Formula	Symmetry	Case	Method	Result	experimental value
lanthanum titanium oxynitride (LaTiO2N)	I212121	-	r2SCAN	formation energy per atom -3.0 eV per atom	-
MoSb2O4(TeO3)2	C2/c	-	r²SCAN+rVV10	average volume per atom 15 Å3/atom	-
Ag3AuIn	Pnma	-	r2SCAN	average volume per atom 18 Å3/atom	-
Y2CuSi	Amm2	-	LDA	bulk elastic modulus 84 GPa	-
NpRhGa5	P4/mmm	-	r²SCAN+rVV10	total magnetic moment per atom 0.0 μ_B/atom	-
HfCoAl2	Cmcm	-	r2SCAN	bulk elastic modulus 148 GPa	-
La3Ga5SnO14	P321	-	r2SCAN	average volume per atom 13 Å3/atom	volume 13.19 Å³/atom (diffraction)
FeRhO4	Cmmm	-	r2SCAN	average volume per atom 10 Å3/atom	-
TiAuGa2	P4/mmm	-	r2SCAN	bulk elastic modulus 131 GPa	-
(11-20) ZrTi2 surface	P6/mmm	-	r2SCAN	vacuum work function 4.1 eV	-
Cu2BeGeSe4	I-42m	-	HSE06	calculated E_gap 0.8 eV	-
(0001) As3Te4 surface	R-3m	-	r²SCAN+D4	γ_surf 0.2 J/m²	-
RbK2ScV2O8	P-3m1	-	r2SCAN	clamped-ion permittivity ε_∞ computed with the r2SCAN functional 3.40	-
AlCrO3	R-3	V_O⁰	r2SCAN	change in net magnetic moment per vacancy 0.00 Bohr magnetons	-
(121) CrAu4 surface	I4/m	-	the study of adsorption in BEEF-vdW (on RPBE's structures)	Bayesian error estimate σ for the adsorption energy of hydrogen (BEEF-vdW) 0.16 eV; Bayesian error estimate σ for the adsorption energy of nitrogen (BEEF-vdW) 0.36 eV; spread of the difference between the H* and N* binding energies across the BEEF-vdW ensemble 0.30 eV	-
Ge3TcS8F48	C2/m	-	r²SCAN+rVV10	mass density 2.90 g/cc; energy above the lowest-energy combination of other phases 2 meV atom⁻¹; atomisation energy per atom 3.51 eV per atom	-
BaSr7Ti12O32	Cm	-	HSE06	calculated E_gap 4.5 eV	-
(001) SmMnSi surface	P4/nmm	-	r2SCAN	vacuum work function 2.6 eV	-
(111) Nb2ReB2 surface	P4/mbm	-	r2SCAN	γ_surf 3.4 J/m²	-
FeCoPd6	P4/mmm	-	r2SCAN	average volume per atom 14 Å3/atom	-
La4Te2I3	P-3m1	-	optB86b-vdW	energy barrier for interlayer sliding 1.42 meV Å⁻²; interlayer slip barrier (harder-to-shear interface if there are two) 1.42 meV Å⁻²	-
SrMg8Ga4	I4/mmm	F_i	BEEF-vdW	E_b of one added F atom 4.72 eV; excess volume of the cell with one added F atom over the pristine cell 1.7 Å³; change in total magnetization of the cell upon insertion of one F atom 0.00 Bohr magnetons	-
YSc3O6	P21/m	-	r²SCAN+rVV10	bulk elastic modulus 187 GPa	-
Li2CdSnTe4	I-42m	-	HSE06+D3	total magnetic moment per atom 0.0 μ_B/atom	-